DFT results

hexagonal barium manganese trioxide in P63mc, spins ferromagnetic
functional: PBEsol+U
net magnetic moment μ: 0.6 μB per atom

tetragonal PbFe2SnO6 in P4/mmm
functional: PBEsol
net magnetic moment μ: 0.6 μB per atom

rhombohedral Co4Al3Si in R3, +1.6% biaxial strain in the (0001) plane, other dimensions held
functional: LDA
net magnetic moment μ: 0.3 μB per atom

tetragonal Ti2CrMoAl12 in P4/mmm
functional: PBE
net magnetic moment μ: 0.1 μB per atom

trigonal V2Al9Pb3 in P-3m1
functional: PBE
net magnetic moment μ: 0.0 μB per atom

trigonal VSn2Se6 in P-3m1, +2.25% shear strain between [11-20] and [0001]
functional: LDA
net magnetic moment μ: 0.1 μB per atom

rhombohedral bismuth iron oxide in R3c, at 6 GPa
functional: PBEsol+U
net magnetic moment μ: 0.0 μB per atom
experiment: BiFeO3 (perovskite): saturation moment per atom 0.01 μB (in a saturating field, 5 K, weak ferromagnetism of canted antiferromagnet, epitaxial film, SQUID magnetometry)

tetragonal CoPd in P4/mmm
functional: revPBE
net magnetic moment μ: 1.1 μB per atom
experiment: CoPd (alloy, Fm-3m): saturation moment per atom 1.165 μB (magnetic induction)

L12 Pt3Fe in Pm-3m
functional: SCAN
remark: not the ground state
net magnetic moment μ: 1.2 μB per atom
experiment: Pt3Fe (disordered, Fm-3m): saturation moment per atom 1 μB (disordered by plastic deformation, 24.9 at.% Fe)

KNaCr2F8 in Immm
functional: PBEsol
net magnetic moment μ: 0.5 μB per atom

VS2, sheet
functional: LDA
remark: doubtful
net magnetic moment μ: 0.0 μB per atom

trigonal CoCu3Sn4 in P3m1, on the lattice of CoCu3In4
functional: PBEsol
net magnetic moment μ: 0.1 μB per atom

orthorhombic FeCoB in Amm2
functional: PBE
net magnetic moment μ: 1.0 μB per atom

HfZrVSe6, 2D slab
functional: LDA
net magnetic moment μ: 0.1 μB per atom

rhombohedral Bi2FeAlO6 in R3, +1.2% uniaxial strain along [1-100]
functional: PBE
remark: not the ground state
net magnetic moment μ: 0.5 μB per atom

rhombohedral FeNi2TeO6 in R3, -1% biaxial strain in the (0001) plane
functional: PBE
remark: not the ground state; doubtful
net magnetic moment μ: 0.8 μB per atom

MgCuO2 in R-3m
functional: TPSS
net magnetic moment μ: 0.2 μB per atom

MnFe2Ni9 in Cmmm
functional: LDA
net magnetic moment μ: 1.2 μB per atom

rhombohedral Fe2Co2Ni in R3m, +1.5% uniaxial strain along [11-20], other dimensions held
functional: LDA
net magnetic moment μ: 1.7 μB per atom

rhombohedral TaV2MoSe6 in R3, +0.75% biaxial strain in the (0001) plane
functional: PBE
remark: doubtful: the smearing may have much effect on the result
net magnetic moment μ: 0.3 μB per atom

monoclinic MnSeTe in P21/c, -2.4% uniaxial strain along [001]
functional: PBEsol
net magnetic moment μ: 0.3 μB per atom

FePtNi6 in Pmm2, +0.5% biaxial strain in the (001) plane
functional: PBEsol
net magnetic moment μ: 0.9 μB per atom

monoclinic NaLiV2O6 in C2/c
functional: PBE+U
net magnetic moment μ: 0.0 μB per atom

orthorhombic Y3Co2Si3 in Cmcm
functional: PBE
net magnetic moment μ: 0.0 μB per atom

cubic spinel cupric chromite, +0.75% biaxial strain in the (111) plane
functional: PBE
net magnetic moment μ: 0.7 μB per atom
experiment: unstrained CuCr2O4 (tetragonal spinel (c/a < 1), I41/amd): saturation moment per atom 0.071 μB (approximate)

orthorhombic LiEuGdTe3 in Pnma
functional: PBE+U
net magnetic moment μ: 0.0 μB per atom

orthorhombic Mn2SnS4 in Cmmm, +1.2% biaxial strain in the (001) plane
functional: PBEsol
net magnetic moment μ: 0.0 μB per atom

vanadium(IV) selenide, 2D slab
functional: HSEsol
net magnetic moment μ: 0.4 μB per atom

trigonal WVS2Se2 in P3m1, -2% biaxial strain in the (0001) plane
functional: PBE+rVV10L
net magnetic moment μ: 0.1 μB per atom

Li2MgMnPd4 in R-3m, -2.4% biaxial strain in the (0001) plane
functional: PBE
net magnetic moment μ: 0.6 μB per atom

rhombohedral La5Fe6Co13 in R-3m
functional: PBE
net magnetic moment μ: 1.2 μB per atom

lithiophilite (lithium manganese(II) phosphate), +3% uniaxial strain along [001]
functional: r2SCAN
remark: not the ground state
net magnetic moment μ: 0.7 μB per atom